Hf2Pt2SSe7 (P3m1) was studied in HSE06 hybrid DFT (remark: doubtful), where its calculated direct gap E_g,dir equals 1.119 eV.
C6H18Si2Po (C2/c) was studied in r²SCAN+rVV10, where its calculated direct gap E_g,dir equals 3.905 eV.
ReO3-type O3W (applied [110]–[001] shear of +4.5%) was studied in DFT-LDA, where its calculated direct gap E_g,dir equals 1.487 eV. Measurements on unstrained O3W (P21/c) find a smallest direct gap of 3.5 eV (direct optical gap, photoelectrochemical).
yttrium manganese sulfide (Y2MnS4) (Cmc21) (opposite spins on successive (001) layers) was studied in HSE06 hybrid DFT, where its calculated direct gap E_g,dir equals 1.788 eV and its largest local magnetic moment (spin contribution) equals 4.461 μB.
ordered Hf0.25Ti0.75O2 (Immm) ([100] axis strained uniaxially by +0.8%) was studied in r2SCAN meta-GGA, where its calculated direct gap E_g,dir equals 2.513 eV.
Al3AsN2 (Cmc21) (+1.5% equibiaxial strain in (001)) was studied in DD-r²SCANH, where its calculated direct gap E_g,dir equals 3.248 eV.
Within GW (G0W0 from PBEsol), C8H8N2Se2 (C2/c) (at a pressure of 3 GPa) is found to have a calculated direct gap E_g,dir of 2.197 eV.
Within B3LYP, cadmium mercury magnesium selenide (CdHg3MgSe5) (Imm2) (at a pressure of 4.5 GPa) is found to have a calculated direct gap E_g,dir of 1.131 eV and a median optical transition energy E_med of 5.527 eV.
C6N4 (P21/c) (at a pressure of 4 GPa) was studied in HSE03, where its calculated direct gap E_g,dir equals 2.558 eV.
Within HSE06 hybrid DFT, Ba2Na2O2S4U (P-1) is found to have a calculated direct gap E_g,dir of 2.769 eV and a direction-averaged hole mass m_h (harmonic mean) of 1.893 m0.
Within HSE06+D3, As2F2O6Ti (P-3m1) (constrained to the TiP2O6F2 lattice) is found to have a calculated direct gap E_g,dir of 4.562 eV and a direction-averaged hole mass m_h (harmonic mean) of 1.712 m0.
tungsten sulfide (WS2) (P-6m2) (-0.75% equibiaxial strain in (0001)) was studied in HSE06+D3, where its calculated direct gap E_g,dir equals 2.494 eV, its direction-averaged hole mass m_h (harmonic mean) equals 0.735 m0, its strain-induced change in total energy equals 1.967 meV/atom and its average in-plane stress (σ_xx + σ_yy)/2 (tensile > 0) equals -2.429 GPa. In the lab, WS2 (single layer, P63/mmc) shows a hole mass of 0.4 m_e (monolayer, film, 110 K, ARPES). In the lab, unstrained WS2 (phase not stated) shows a smallest direct gap of 2.06 eV (77 K, A exciton transition energy, exciton binding not added).